Calculated properties

Compound, Symmetry, Case, Functional, Theoretical smallest direct gap [eV], experiment
zinc-blende InP, "F-43m, cubic", -, WC, 0.546, "band gap 1.42 eV (zincblende, direct)"
ordered Hg0.5Zn0.5Te, "P-4m2, tetragonal", +3% biaxial strain parallel to (001), SOGGA11-X, 2.384, -
LaLuTa2O8, C2, -, DFT-HSE06, 5.866, -
ordered Al0.25Ga0.75P0.5Sb0.5, "C2, monoclinic", -2% biaxial strain parallel to (100), DFT-HSE06, 1.979, -
ceria (CeO2), -, -, optB88-vdW, 1.080, "smallest direct gap 3.27 eV (cubic fluorite, powder, UV-vis absorption)"
rutile HfO2, "P42/mnm, tetragonal", +2% biaxial (001) strain at constant perpendicular cell length, DFT-HSE06, 5.469, unstrained HfO2 (phase not stated): smallest direct gap 5.9 eV
Cs2HgPo2, "C2/m, monoclinic", uniaxial strain ∥ [001]: +1%, PBEsol+D3, 1.083, -
Ti2N2O, "I4/mmm, tetragonal", at the lattice parameters of Zr2N2O, OFR2, 1.202, -